Computed values

* YZr2NbO8 [I-4]: GW (G0W0 from r2SCAN) computed lowest direct band-gap energy E_dir 5.455 eV
* NiAs-type CuSn [#194], biaxial ε_∥ = -1%, (0001) plane: PET-MAD-S 1.6 (machine-learned potential) atomic volume 18.4 Å3/atom; vs lab value: unstrained CuSn (P63/mmc): volume 19.33 Å³/atom (diffraction)
* TaTi₃C₂As₂ [#156]: rSCAN electronic DOS in a window of about ±0.2 eV centered on the Fermi energy 0.465 states/eV per atom
* BaTiP2O8 [P-3m1]: HISS computed lowest direct band-gap energy E_dir 4.994 eV
* BiSbV₂O₈ [#3], biaxial ε_∥ = +3%, (100) plane: r2SCAN a 5.298 Å, b 5.803 Å, cell parameter along the c axis 6.760 Å, mass density 4.518 g/cm3, mean nearest-neighbour distance 1.764 Å, minimum distance from V to its nearest neighbors 1.675 Å
* Ra₄AsP₃H₄ [#160]: PET-MAD-S 1.6 (machine-learned potential) c44 19.56 GPa, maximum phonon frequency at Γ (simulation cell) 2212 cm-1, excess enthalpy over a mechanical mixture of R3m RaAsH and R3m RaPH 3.108 meV/atom, Voigt-Reuss-Hill Poisson ratio ν_VRH 0.350, polycrystalline longitudinal sound velocity 2.841 km/s, transverse sound velocity v_t of the polycrystalline aggregate 1.365 km/s
* Ir₂Si [#225]: LDA electronic DOS in a window of about ±0.2 eV centered on the Fermi energy 0.830 states/eV per atom, ⟨v_F⟩ 6.552 10⁵ m/s
* SnCd₂SiP₄ [#82], lattice fixed to that of Hg₂SnSiP₄: HISS computed band-gap energy 2.41 eV
* Zn₃YMg₂ [#123]: PBEsol Drude plasma energy ħω_p averaged over directions 5.438 eV, intraband plasma frequency ω_p (E ∥ ab) 5.725 eV, Drude ħω_p (c-axis component) 4.811 eV, orientationally averaged ρλ figure of merit 11.54 10⁻¹⁶ Ω m², in-plane ρλ product 10.49 10⁻¹⁶ Ω m², ρλ along the c-axis 14.42 10⁻¹⁶ Ω m²
* hafnium germanate (HfGeO₄) [#141]: LDA bulk modulus B_0 229 GPa; vs lab value: HfGeO4 (I41/a): bulk modulus 242 GPa
* zinc blende boron nitride: GLLB-SC computed lowest direct band-gap energy E_dir 11.34 eV; vs lab value: BN (hexagonal (h-BN), P63/mmc): smallest direct gap 6.4 eV (film, 300 K, photocurrent spectroscopy)
* Al₃GaPAs₃ [#8], biaxial ε_∥ = -0.5%, (010) plane: r2SCAN static dielectric constant ε_0 10.6